Simulation summary

GGA-PBE gives the lithium manganese oxide LiMnO<sub>2</sub> (P-1, triclinic) a V/N of 9.5 Å3/atom. As measured, LiMnO2 (Pmmn) has a volume of 9.23 Å³/atom (diffraction).
GGA-PBE gives the titanium tantalum oxide TiTaO<sub>4</sub> (P-4m2, tetragonal) a D(E) averaged from about 0.2 eV below to about 0.2 eV above E<sub>F</sub> of 0.717 states/eV per atom, a spin polarisation of the electronic states near the Fermi level of 83.90 % and a highest spin moment of any atom of 0.617 μ_B.
GGA-PBEsol gives intermetallic Na<sub>9</sub>Ga<sub>4</sub> (Cmcm, orthorhombic) (-4.5% (001) biaxial strain, out-of-plane dimension fixed) a D(E) averaged from about 0.4 eV below to about 0.4 eV above E<sub>F</sub> of 0.444 states/eV per atom, an E(ε) − E(0) of 16.98 meV/atom and a mean biaxial stress (tension positive) of -2.517 GPa.
GGA-PBE predicts that beta-NiZn (Pm-3m, cubic) (remark: without LO-TO splitting) has a highest optical phonon frequency at Γ of 243 cm⁻¹.
GW (G₀W₀@PBE) gives the zirconium oxide ZrO<sub>2</sub> (P4<sub>2</sub>/nmc, tetragonal) (-1% isotropic strain within the (001) plane) a theoretical E<sub>g</sub> of 5.58 eV. Experimentally, unstrained ZrO2 (tetragonal, P42/nmc) has a band gap of 5.8 eV.
PBE+D3(BJ) predicts that W2S3Se (P-3m1) (+2.4% biaxial strain in the (0001) plane, other dimensions held) has a mean distance to the closest neighbouring atom of 2.447 Å, a shortest center-to-vertex distance in the Se coordination polyhedron of 2.538 Å and a longest center-to-vertex distance in the Se coordination polyhedron of 2.538 Å.
GGA-PBEsol predicts that the platinum palladium silicide PtPdSi<sub>2</sub> (P2<sub>1</sub>/m, monoclinic) (+1.2% [001] uniaxial strain) has a D(E) averaged from about 0.2 eV below to about 0.2 eV above E<sub>F</sub> of 0.264 states/eV per atom, an E(ε) − E(0) of 1.088 meV/atom and a stress along the uniaxial loading direction (positive for tension) of 1.926 GPa.
EAM (force field) predicts that intermetallic PdPtNi<sub>2</sub> (Pmm2, orthorhombic) has an incompressibility of 184 GPa.
GGA-PBEsol predicts that the strontium zirconium tin oxide Sr<sub>2</sub>ZrSnO<sub>6</sub> (I4/m, tetragonal) (+1.5% isotropic strain within the (100) plane) has a V/N of 13.8 Å3/atom.
GLLB-SC gives the lead tin oxide PbSnO<sub>3</sub> (P4mm, tetragonal) a theoretical E<sub>g</sub> of 2.85 eV. In the lab, PbSnO3 (Fd-3m) shows a band gap of 2.8 eV (powder, UV-vis diffuse reflectance).
PET-MAD-S 1.6 (machine-learned potential) predicts that Si<sub>4</sub>CSn<sub>3</sub> (Pm, monoclinic) (ε = +3% along [010], all other strain components zero) has an E(ε) − E(0) of 6.753 meV/atom and a stress along the uniaxial loading direction (positive for tension) of 3.217 GPa.
GGA-PBE predicts that ordered Cd<sub>0.5</sub>Zn<sub>0.5</sub>Te (P3m1, trigonal) (+2% isotropic strain within the (0001) plane) has a hole effective mass (harmonic mean over directions) of 0.171 m_0, an E(ε) − E(0) of 5.272 meV/atom and a mean biaxial stress (tension positive) of 1.339 GPa.